Computed values

compound, space group, case, method, remark, EA [eV], lab value
GaAl2As3, Cmc21, "(010) surface, 10.4 Å film", HSE06, -, 3.65, -
Cs2ThI6, P-3m1, "(10-10) surface, 21.7 Å film", PBEsol, -, 2.46, -
RbGeF2Cl(010), P21/m, 12.0 Å thick film, HISS, -, 1.80, -
AgZnGaSe3(010), Cm, 4.0 Å thick film, N12-SX, doubtful: this k-mesh is coarse for a metal, 3.09, -
MgAg2TiSe4(100), I-4, 11.8 Å thick film, HSE06, -, 4.34, -
AgGe2As3(010), Cc, 12.2 Å thick film, HSE06, -, 4.51, -
SrTe, P63/mmc, "(10-10) surface, 4.0 Å film", PBEsol, -, 2.88, SrTe (Fm-3m): electron affinity = 2.4 eV (temperature dependence of conductivity and thermionic emission)
CsAuC2(110), P4/mmm, 16.7 Å thick film, r²SCAN, -, 2.66, -
MgZn2S2Te(100), Imm2, 4.0 Å thick film, LDA, -, 3.35, -
Hf3Ti2Se10, C2/m, "nanosheet, 1L", HSE06+D3, -, 5.05, -
HgGeSe(110), Pmn21, 6.6 Å thick film, HSE12, -, 3.94, -
Y2O2BrI, P4mm, "sheet, 1 layer", r2SCAN+D3(BJ)-ATM, -, 2.48, -
AgAsO3, C2/m, "(110) surface, 8.2 Å film", r²SCAN, -, 4.33, -
Pb4CdS5(110), I4, 12.9 Å thick film, PBEsol, -, 3.21, -
lithium orthotantalate(010), C2/m, 7.6 Å thick film, r2SCAN+D3(BJ)-ATM, -, 4.79, -
LaBiO3(010), P21/c, 12.7 Å thick film, HISS+SOC, "doubtful: the cells may differ in a second way, such as a distortion that only some of them made, so their differences needn't come from the stated change", 2.12, -
Ga3PAs2(010), Cc, 17.8 Å thick film, HSE06, -, 3.87, -
Ga2SeS, R3m, "nanosheet, 3-layer-thick film", rSCAN, doubtful, 3.64, -
Na3Sr2CaSb2Bi(010), Amm2, 13.9 Å thick film, vdW-DF2, -, 2.88, -
orthorhombic lithium thioindate(100), -, 3.4 Å thick film, r²SCAN, -, 3.51, -
NiAs-type magnesium selenide(11-20), -, 11.5 Å thick film, r²SCAN, -, 3.29, -
AuO(110), P21/c, 10.9 Å thick film, HSE06, -, 6.42, -
Sn2O3, -, "Sb substituting for Sn (6-fold site) in a sheet, 1 in 12", r²SCAN, doubtful, 3.91, -
MgCd2SSe2, Cmc21, "(100) surface, 6.3 Å film", HSE06, -, 3.59, -
Ba2SrSb2(11-20), P-3m1, 8.6 Å thick film, TASK, -, 1.26, -
InBiS, C2/m, "sheet, 2 layers", rVV10, -, 4.24, -
CsInBiH(11-20), P3m1, 9.5 Å thick film, HSE06, -, 2.36, -
CaMgP(100), I4/mmm, 4.1 Å thick film, r2SCAN+D4, -, 2.50, -
MgGaAs(100), C2, 3.7 Å thick film, HSE06, -, 4.22, -
strontium selenate(001), P21/c, 10.4 Å thick film, LAK, -, 3.13, -
pyrite-type magnesium ditelluride(110), Pa-3, 9.9 Å thick film, PBEsol, -, 3.93, -
ScTe4(100), P4/mcc, 12.6 Å thick film, r²SCAN, -, 4.67, -